Computed values

## orthorhombic C2 N1 V3 [Immm, orthorhombic], +1.5% biaxial strain in the (001) plane
HISS results
DOS within ~0.2 eV of E_F: 0.385 states/eV per atom
strain energy: 9.195 meV per atom
avg. in-plane stress (+ = tension): 11.34 GPa

## orthorhombic ScRuGa intermetallic [Cmcm, orthorhombic]
HSE06 results
DOS within ~0.2 eV of E_F: 0.164 states/eV per atom
arithmetic mean of the Voigt and Reuss shear moduli: 64.56 GPa
VRH Young's modulus: 158.3 GPa
Poisson's ratio (Voigt–Reuss–Hill average): 0.226
polycrystalline P-wave velocity: 5.050 km/s
shear sound speed (polycrystalline): 3.003 km/s

## Au2Ag3 [I4/mmm], at 3 GPa
PBEsol results
DOS within ~0.2 eV of E_F: 0.276 states/eV per atom

## trigonal S4 Te2 Ti3 [P3m1, trigonal]
v2-sregTM results
DOS within ~0.2 eV of E_F: 0.381 states/eV per atom

## hcp Co [P6₃/mmc, hexagonal], +1.5% shear strain between [1-100] and [0001]
LDA (VWN) results
DOS within ~0.2 eV of E_F: 0.887 states/eV per atom
Fermi velocity averaged over the Fermi surface: 3.390 10⁵ m/s
spin polarization near the Fermi level: -57.22 %
maximum atom-resolved spin moment: 1.593 μB
experiment: unstrained Co (P63/mmc): ordered moment = 1.71 μB (powder, for Co)

## tetragonal lanthanum gallium silicide (LaGa₆Si) [P4/mmm, tetragonal]
r2SCAN results
remark: doubtful
DOS within ~0.2 eV of E_F: 0.353 states/eV per atom

## beta1-Cu₃Al [Fm-3m, cubic]
HSE06 results
DOS within ~0.2 eV of E_F: 0.214 states/eV per atom
Fermi velocity averaged over the Fermi surface: 14.73 10⁵ m/s

## trigonal Au1 Ge1 Sb1 [P3m1, trigonal]
LDA results
DOS within ~0.2 eV of E_F: 0.440 states/eV per atom
Fermi velocity averaged over the Fermi surface: 11.61 10⁵ m/s

## tetragonal Zr₄AuZn₃ intermetallic [P4/mmm, tetragonal]
AM05 results
DOS within ~0.2 eV of E_F: 0.654 states/eV per atom

## Mg3Co2Cu [Cmmm]
LDA results
DOS within ~0.2 eV of E_F: 0.735 states/eV per atom

## TaNb2VN4 [P3m1]
r2SCAN results
DOS within ~0.2 eV of E_F: 0.091 states/eV per atom

## tetragonal SrPtGa₃ intermetallic [I4mm, tetragonal], at 5 GPa
HSE06 results
DOS within ~0.2 eV of E_F: 0.312 states/eV per atom